Computed values

With r²SCAN, we obtain for hexagonal NaScS₂ (space group P6₃/mmc) (nonmagnetic calculation) a volume per atom of 20.3 A^3/atom.
With r²SCAN, we obtain for Ca2V2O7 (space group P-1) a modulus of rigidity (G) of 42 GPa and an E of 106 GPa.
With r2SCAN+rVV10, we obtain for orthorhombic HgCd₂Te₂S (space group Imm2) a volume per atom of 31.3 A^3/atom.
Calculations on trigonal Zr₂TiN₃ (space group P-3m1) with r²SCAN yield a ρ_calc of 6.72 g cm⁻³, an E_compound − E_competing phases of 54 meV/atom, a cohesive energy of 6.97 eV per atom and a total DOS at the Fermi energy of 0.34 per eV per atom.
Calculations on orthorhombic Na₄Ba₃As₄ (space group Immm) with r2SCAN+rVV10 yield a net magnetic moment μ of 0.00 μB per atom.
With QSGW with the vertex, we obtain for SrCa2O3 (space group P-3m1) a QP energy gap at the vertex-corrected QSGW level of 7.20 eV and a smallest direct gap in vertex-corrected quasiparticle self-consistent GW of 7.52 eV.
Calculations on ZnGaSnSb3 (space group Imm2) with r2SCAN+rVV10 yield a ρ_calc of 5.66 g cm⁻³, an E_compound − E_competing phases of 32 meV/atom, a cohesive energy of 2.85 eV per atom and a total DOS at the Fermi energy of 0.00 per eV per atom.
Calculations on Zn2HfO4 (space group P4122) with r²SCAN yield a ΔHf of -2.49 eV per atom.
In the lab, Si3N4 (phase not stated) shows a mean surface energy of 1.8 J/m² (clean powder). With r²SCAN, we obtain for β-Si₃N₄(10-10) (space group P6₃/m) (remark: may be polar) a surface energy σ of 2.71 J m⁻².
With HSE06, we obtain for K4SnCl6 (space group R-3c) a theoretical minimum direct energy gap of 4.57 eV.
Calculations on cubic Mg₃CdS₄ (space group P-43m) with r²SCAN yield a hydrogenic donor binding energy of 85.5 meV, a hydrogenic donor radius of 12.4 Å and a total (electronic + ionic) dielectric constant ε0 for screening of a point charge of 6.8.
With HSE06, we obtain for spinel Y₂CdSe₄ (space group Fd-3m) a net magnetic moment μ of 0.00 μB per atom.
Calculations on orthorhombic Ag₈TiS₆ (space group Pna2₁) with r2SCAN+rVV10 yield a surface V_S formation energy of 1.20 eV.
With a learned potential, on slabs that it relaxed and DFT didn't, we obtain for hexagonal Zr₃O (space group P6₃22) an area-weighted surface energy of the Wulff shape (MLIP-relaxed slabs, no DFT relaxation) of 2.088 J m⁻², a Wulff area fraction of the main facet family from slabs relaxed with a machine-learning potential but not with DFT of 56 %, an equilibrium morphology flatness from MLFF-optimised slabs without DFT re-optimisation of 1, a Wulff shape elongation (MLIP-relaxed slabs, no DFT relaxation) of 1.05 and an ECS sphericity from MLFF-relaxed slabs without DFT relaxation of 0.96.
Calculations on orthorhombic Te₂SO₇ (space group Pmn2₁) with r2SCAN+D4 yield a modulus of rigidity (G) of 22 GPa and an E of 54 GPa.
Calculations on hexagonal NdZnIn(10-12) (space group P6₃/mmc) with r²SCAN yield a WF of 3.44 eV.
In experiments on LiInW2O8 (C2/c), the density is 7.42 g/cm³ (X-ray density, X-ray diffraction). With r²SCAN, we obtain for monoclinic LiInW₂O₈ (space group C2/c) a ρ_calc of 7.41 g cm⁻³, an E_compound − E_competing phases of -37 meV/atom and a cohesive energy of 5.84 eV per atom.
With r2SCAN+rVV10, we obtain for BiPdTe (space group P213) a ΔHf of -0.36 eV per atom.
Calculations on interstitial sulfur in trigonal Fe₅Ge (space group P-3m1) with r²SCAN yield a binding energy (BE) of one additional S atom of -2.48 eV, a relaxation volume of one S interstitial of 18.6 Å^3 and a ΔM_tot of the cell on adding one S atom of -0.23 Bohr magnetons.
Calculations on the (21-31) surface of Mg2PdCu3 (space group R-3m) with r²SCAN yield a WF of 3.84 eV.
Calculations on monoclinic Cu₂PdTe₆(10-3) (space group P2₁/c) with r2SCAN+rVV10 yield a WF of 4.89 eV.
Calculations on monoclinic Y₃GaTe₂ (space group C2/m) with r2SCAN+rVV10 yield a volume per atom of 28.2 A^3/atom.
Calculations on orthorhombic LaSBr(121) (space group Pbca) with r²SCAN yield a surface energy σ of 0.40 J m⁻².
Calculations on monoclinic Sm₂CuMnO₆ (space group P2₁/c) with HSE06 (remark: 4f moments left out) yield a max. atomic moment of 2.62 Bohr magnetons and a volume magnetization μ0M of 0.41 T.
Calculations on trigonal AlSiO₃ (space group P-31m) with G0W0@r2SCAN yield a theoretical fundamental band gap from G₀W₀ of 8.46 eV.
Calculations on Cd4TeS3 (space group P-43m) with HSE06 yield a theoretical minimum direct energy gap of 1.63 eV.
Measurements on IrSb3 (Im-3) find a volume of 24.73 Å³/atom (diffraction). With r2SCAN+rVV10, we obtain for skutterudite IrSb₃ a volume per atom of 25.1 A^3/atom.
With PBEsol, we obtain for NiAs-type PtSn (space group P6₃/mmc) an average formation energy E_f for a vacancy set of 1.47 eV.
Calculations on orthorhombic TiSn₃O₈ (space group Immm) with rev-vdW-DF2 yield a net magnetic moment μ of 0.00 μB per atom.
Calculations on orthorhombic Sc₂ZnN (space group Cmcm) (compare: mixture) with RPBE yield a V0 (RPBE) of 15.75 A^3/atom and a RPBE formation energy of -1.008 eV per atom.
Calculations on tetragonal LaCoSb₂ (space group P4/nmm) (compare: mixture) with PBEsol against the same mixture relaxed again yield a PBEsol energy relative to the mixture of competing phases of 12 meV/atom.
With r2SCAN+rVV10, we obtain for tetragonal Tl₂CdGeSe₄ (space group I-42m) a modulus of rigidity (G) of 14 GPa and an E of 37 GPa.